formula, symmetry, system, expt., method, volume [Å³/atom]
Nb2MnTe4, C2/m, spins parallel, -, r2SCAN, 25.0
Cs2PbF2Cl4, I4/mmm, -, -, r2SCAN, 29.9
Al5Sb3Se3, #25, -, -, SevenNet-l3i5 (machine-learned potential), 29.4
A-type Y2O3, P-3m1, -, "Y2O3 (Ia-3): volume = 15.07 Å³/atom (298 K, diffraction)", PBEsol, 13.2
BaNa2SiS3Se, #1, -, -, SG4, 23.9
LaNiO3, Imma, -1.5% biaxial strain in the (001) plane, unstrained LaNiO3 (R-3c): volume = 11.25 Å³/atom (diffraction), r2SCAN, 10.9
ZrTiSi, #139, -, -, PBEsol, 17.1
Sn2GeS6, R-3, -, -, r2SCAN+rVV10, 21.9